DFT results

formula; space group; case; method; theoretical bandgap [eV]; experiment
monoclinic ordered AgGaSe0.5S0.5Te; No. 5; -0.5% (001) biaxial strain; GW (G0W0@r2SCAN); 1.50; -
cubic Ag3AsO4 (silver orthoarsenate); No. 218; (001) in-plane biaxial strain of +3%, no out-of-plane cell relaxation; LDA; 0.00; Ag3AsO4 (P-43n): optical gap 1.55 eV (from a Tauc plot for direct transitions, at an unstated temperature, by diffuse reflectance, on a powder)
MoVTe4; P-6m2; -4.5% uniaxial strain along [1-100], other dimensions held; B3LYP; 1.13; -
monoclinic tantalum niobium carbide TaNb2C2; No. 12; -; HSE12s; 0.00; -
tetragonal zinc tin lead antimonide Zn2SnPbSb4; No. 82; under 6 GPa; PBEsol; 0.00; -
Al4Se4BrClI2; P1; -; HSE06+D3(BJ); 2.84; -
orthorhombic ordered Hg0.2Zn0.8Se0.8Te0.2; No. 44; -; HSE06; 1.11; -
Co4AlSi3; Im-3m; -; HSE06; 0.00; -
tetragonal platinum cobalt nickel silicide PtCoNi2Si2; No. 99; -; LDA; 0.00; -
rhombohedral yttrium indium gallium nitride Y2In2GaN5; No. 166; -; r2SCANh; 2.35; -
rhombohedral ordered Mg0.25Zn0.75Se0.25Te0.75; No. 160; -; PBEsol+D3(BJ); 1.25; -
hexagonal intermetallic TaCu2; No. 191; -; HSE06; 0.00; -
tetragonal beryllium zinc sulfide BeZnS2; No. 122; -; r2SCAN-L; 3.45; -
trigonal CaSiTeO6; No. 149; -; HISS+SOC; 6.51; -
rhombohedral ordered Hf0.5Ti0.5N; No. 166; -; HSE06; 0.00; -
trigonal AlB2N3; No. 156; under 10 GPa; MN12-SX; 4.59; -